DFT results

1. PbGe<sub>2</sub>S<sub>3</sub> (Ama2, no. 40): vdW-DF3-opt2 volume 22.6 Å³ per atom
2. AgCs<sub>2</sub>Br<sub>4</sub> (I4/mmm, no. 139): r2SCAN+rVV10 volume 36.2 Å³ per atom
3. Pt<sub>2</sub>PrB<sub>2</sub>C (I4/mmm, no. 139): r2SCAN+rVV10 volume 13.2 Å³ per atom
4. defect chalcopyrite cadmium indium selenide: r2SCAN+rVV10 volume 28.6 Å³ per atom
5. Tl<sub>4</sub>OHCl<sub>3</sub> (R3m, no. 160): vdW-DF-cx volume 27.8 Å³ per atom
6. SrCuSi (P63/mmc): PBE volume 22.9 Å³ per atom
7. Na2O2 (P-62m): r²SCAN volume 12.1 Å³ per atom [lab value: volume 12.40 Å³/atom (diffraction)]
8. AlAc<sub>3</sub>N (P4/mbm, no. 127): r²SCAN volume 30.1 Å³ per atom
9. HfNaCsO<sub>3</sub> (I4mm, no. 107): r²SCAN volume 16.5 Å³ per atom
10. Ca3SnN (Pm-3m): r²SCAN volume 23.3 Å³ per atom
11. Co<sub>2</sub>CaB<sub>2</sub> (I4/mmm, no. 139): r²SCAN volume 12.4 Å³ per atom
12. VO (vanadium(II) oxide) (P6<sub>3</sub>/mmc, no. 194): r²SCAN volume 9.7 Å³ per atom [lab value: VO (Fm-3m): volume 8.74 Å³/atom (diffraction)]
13. AgNO<sub>3</sub> (silver(I) nitrate) (R3c, no. 161): r2SCAN+D4 volume 12.3 Å³ per atom [lab value: AgNO3 (Pbca): volume 12.97 Å³/atom (diffraction)]
14. CsICl<sub>2</sub> (caesium dichloroiodide) (R-3m, no. 166): PBE volume 39.1 Å³ per atom [lab value: volume 35.27 Å³/atom (diffraction)]
15. AuSrTeF (Cmme, no. 67): r2SCAN+rVV10 volume 23.2 Å³ per atom
16. KNaNiO3 (C2/c), no spin: r2SCAN+U volume 12.7 Å³ per atom
17. Tl<sub>2</sub>HfCl<sub>6</sub> (thallium hexachlorohafnate) (R-3, no. 148): r2SCAN+rVV10 volume 27.0 Å³ per atom
18. CrNaSe<sub>2</sub> (R-3m, no. 166): r2SCAN+rVV10 volume 20.4 Å³ per atom [lab value: volume 20.50 Å³/atom (300 K, diffraction)]
19. KAlH2F2 (P4/mmm): r2SCAN+rVV10 volume 12.8 Å³ per atom
20. Ba<sub>3</sub>YP<sub>3</sub>O<sub>12</sub> (R3c, no. 161): r²SCAN volume 15.7 Å³ per atom
21. SnAlCaN<sub>3</sub> (R3m, no. 160): r²SCAN volume 12.4 Å³ per atom
22. Ga<sub>2</sub>Zr (Cmmm, no. 65): r²SCAN volume 17.7 Å³ per atom [lab value: volume 17.69 Å³/atom (diffraction)]
23. pyrite-type nickel diarsenide: r²SCAN volume 15.8 Å³ per atom [lab value: volume 16.01 Å³/atom (diffraction)]
24. K3Ga8Sn (I-4m2): r²SCAN volume 25.4 Å³ per atom